Calculated properties

Q: What does PBE give for the (10-10) surface of hexagonal RbMnBr3 in P63/mmc (film thickness 6.6 Å)?
A: The largest local magnetic moment (spin contribution) is 4.307 μ_B.

Task: estimate the vdW-DF result for the (101) surface of Ir2ZnB2 in I4/mmm (8.7 Å film) (remark: doubtful: it includes the strain energy of another functional's geometry).
Answer: surface energy per unit area 2.07 J m⁻²

Task: estimate the PBE+D4 result for the (010) surface of In3Al2NAs4 in R3m (8.1 Å film).
Answer: calculated lowest direct bandgap 0.812 eV

Q: What does PBE give for the (0 0 1) surface of orthorhombic SrCaSi in Pnma (film thickness 18.0 Å) (remark: doubtful: it includes the strain energy of another functional's geometry)?
A: The surface energy per unit area is 0.76 J m⁻².

Task: estimate the PBEsol result for the (0001) surface of rhombohedral ordered Ba0.2Sr0.8 in R-3m (film thickness 17.2 Å).
Answer: surface energy per unit area 0.39 J m⁻²

Task: estimate the PET-OMAD-S (machine-learned potential) result for rhombohedral In2CS in R3m (remark: without LO-TO splitting).
Answer: highest Γ-point phonon frequency 524 1/cm

In the lab, bulk GeS0.5Se0.5 (alloy, Pnma) shows a band gap of 1.28 eV (optical absorption).
Task: estimate the LDA result for a nanosheet of monoclinic ordered GeS0.5Se0.5 in P21/m (number of layers: 1).
Answer: calculated band gap Eg 1.43 eV

As measured, AlAs (F-43m) has a band gap of 2.13 eV (indirect).
Q: What does HSE03 give for wurtzite AlAs in P63mc?
A: The calculated band gap Eg is 2.25 eV.

Q: What does PBE give for Zn substituting for Al (Zn(Al)) (site 3 of 4) in monoclinic Ga3Al4As4Sb3 in Cm (1 out of 12)?
A: The calculated widest DOS gap near the Fermi level EF is 0.550 eV and the calculated E_gap (HOMO-LUMO) is 0.000 eV.

Q: What does r2SCAN give for orthorhombic ordered Cs0.5K0.5Cl in Cmcm?
A: The V/N is 35.8 Å3/atom.

Task: estimate the PBE result for Al substituting for Si (Al(Si)) (site 2 of 3) in a sheet of Si3H (1 out of 24) (remark: doubtful: it includes the strain energy of another functional's geometry).
Answer: substitution energy 0.99 eV

Q: What does PBE give for the (0 1 0) surface of orthorhombic HfTiNbN3 in Imm2 (film thickness 8.7 Å) (remark: doubtful: it includes the strain energy of another functional's geometry)?
A: The surface energy per unit area is 1.26 J m⁻².

Q: What does PBEsol+D3(BJ) give for Pb substituting for In (Pb(In)) in cubic AuInGa in F-43m (1 out of 8) (remark: doubtful)?
A: The near-Fermi-level density of states (DOS, window half-width ≈ 0.4 eV) is 0.314 states/eV per atom.

Task: estimate the PBE result for cubic WSBr in F-43m.
Answer: incompressibility 58 GPa

Q: What does r2SCAN+rVV10 give for the neutral Si vacancy (V(Si)) in cubic SrSiO3 in Pm-3m (40-atom host supercell) (remark: doubtful: the moment doesn't fit the electron count, so bands are partly filled on this k-mesh)?
A: The net spin magnetic moment per cell is 2.966 μ_B and the largest local magnetic moment (spin contribution) is 0.195 μ_B.

Q: What does r2SCAN give for the (11-20) surface of MgS2 in R-3m (9.8 Å film)?
A: The ionization energy is 5.18 eV.

Q: What does PBE give for a neutral C-on-Si antisite in Si4Ge3C in P-43m (64-atom cell)?
A: The near-Fermi-level density of states (DOS, window half-width ≈ 0.4 eV) is 0.119 states/eV per atom.

Task: estimate the PET-OMat-S (machine-learned potential) result for the (0 1 0) surface of monoclinic HfO2 (film thickness 5.2 Å).
Answer: surface energy per unit area 2.41 J m⁻²

Q: What does SevenNet-0 (machine-learned potential) give for the (0 0 1) surface of tetragonal Hf2TaC3 in I4/mmm (film thickness 6.8 Å)?
A: The surface energy per unit area is 1.67 J m⁻².

Q: What does LDA give for the (1 1 0) surface of orthorhombic SnSi2 in Imma (9.7 Å layer with hydrogen surface passivation) (remark: doubtful: it includes the strain energy of another functional's geometry)?
A: The excess energy per unit surface area vs. the bulk and free H2 molecules is 0.088 J m⁻².

Q: What does r2SCAN give for a nanosheet of orthorhombic Sb2S3 in Pnma (2L)?
A: The EA is 4.07 eV.

Task: estimate the HSE06@PBE result for the (1 1 0) surface of tetragonal ordered Cs0.5Rb0.5Cl in P4/mmm (film thickness 6.7 Å).
Answer: ionization energy 6.73 eV

Task: estimate the PBEsol result for the neutral Ge vacancy (V(Ge)) (site 1 of 3) in trigonal ordered Si0.5Ge0.5 in P3m1 (Ge-rich limit, 24-atom supercell under +1.5% (0001) biaxial strain ({111} of the parent cubic lattice)).
Answer: defect formation energy 3.14 eV

Task: estimate the PW91 result for the neutral Fe vacancy (V(Fe)) in CsCl-type CoFe (32-atom host supercell).
Answer: net spin magnetic moment per cell 68.09 μ_B and largest local magnetic moment (spin contribution) 2.714 μ_B